DFT results

[DFT (r2SCAN)] Na2MnH2O in Cmc21: net magnetic moment = 0.0 μB per atom
[r2SCAN+rVV10] Pb₂CsBr₅ in P2₁/c, no. 14: net magnetic moment = 0.0 μB per atom
[r2SCAN+rVV10] HfTaTe4 in P2/m: density = 8.36 g/cm³, energy above competing phases = 44 meV/atom, cohesive energy = 4.83 eV/atom, states at Fermi level = 0.44 per eV per atom
[DFT (r2SCAN)] AgLi₃S₂ in P4₂/mcm, no. 132: net magnetic moment = 0.0 μB per atom
[DFT (r2SCAN)] Ti3Pt3Al2 in R-3m: density = 10.41 g/cm³, energy above competing phases = 102 meV/atom, cohesive energy = 5.68 eV/atom, states at Fermi level = 0.59 per eV per atom
[hybrid DFT (HSE06)] Cu4BS3 in R-3: volume = 16 Å³ per atom
[hybrid DFT (HSE06)] ScRbO₂ in P6₃/mmc, no. 194: volume = 15 Å³ per atom [measured: volume 14.63 Å³/atom (diffraction)]
[r2SCAN+rVV10] ThPS in P4/nmm, no. 129: volume = 21 Å³ per atom
[DFT-PBE] Fe₂CsP₂ in I4/mmm, no. 139: net magnetic moment = 0.0 μB per atom
[DFT (r2SCAN)] PbNa₂P₄O₁₂ in Cmme, no. 67: volume = 13 Å³ per atom
[DFT (r2SCAN)] Ca2Pd2Ge in Fdd2: volume = 21 Å³ per atom
[hybrid DFT (HSE06)] RuIrAs3S in P-1: calculated least direct gap = 0.99 eV
[DFT-PBE] CrAsTe in Pmn2₁, no. 31: largest atomic moment = 2.75 μB, magnetisation = 0.52 T, size of the spin polarisation at Fermi level = 38 %, lead of parallel spins over the best other order = 9.9 meV per magnetic atom
[DFT (r2SCAN)] TlHg₃Ba in I-4m2, no. 119: energy above competing phases = 25 meV/atom
[r2SCAN+rVV10] Y3Mn4ZnAl in C2/m: lead of parallel spins over the best other order = -107 meV per magnetic atom
[hybrid DFT (HSE06)] CsBrCl in I4/mmm, no. 139: calculated least direct gap = 3.30 eV